3R-MoSSe [R3m], sheet, 3 layers | PBE+D3(BJ) (remark: doubtful) | ionization potential: 5.74 eV
Ga$_4$AlP$_2$As$_3$ (100) [I$\bar{4}$m2, #119], t$_{film}$ = 5.9 Å | LDA | ionization potential: 5.32 eV
wurtzite carborundum (10$\bar{1}$0), H-capped slab of thickness 5.3 Å | rev-vdW-DF2 | ionization potential: 5.24 eV
Al$_4$PAs$_2$Sb (11$\bar{2}$0) [P3m1, #156], t$_{film}$ = 4.1 Å | r2SCAN | ionization potential: 5.81 eV
SnSiO$_4$ (010) [P2$_1$/c, #14], t$_{film}$ = 6.8 Å | RPBE+D3 | ionization potential: 7.50 eV
Ge$_4$SeS$_3$, nanosheet | LDA | ionization potential: 4.56 eV
disodium tetrasulfide (110) [I$\bar{4}$2d, #122], t$_{film}$ = 3.4 Å | PBE+D3 | ionization potential: 5.25 eV
AgHF2 [R-3m], (10-10) surface, 8.9 Å film | PBE | ionization potential: 6.36 eV
rutile (titania), (100) slab, t$_{film}$ = 6.9 Å | HSE06 | ionization potential: 8.81 eV; vs measured: TiO2 (P42/mnm): ionisation energy 7.36 eV (single crystal, (001) face, photoelectron spectroscopy)
rutile germanium oxide (100) [P4$_2$/mnm, #136], t$_{film}$ = 20.1 Å | HSE06@PBE | ionization potential: 9.62 eV
germanium-I (111), H-capped slab of thickness 13.1 Å | PBE | ionization potential: 4.33 eV
LaY2LuO6 [P3m1], (11-20) surface, 3.7 Å film | r2SCAN | ionization potential: 4.67 eV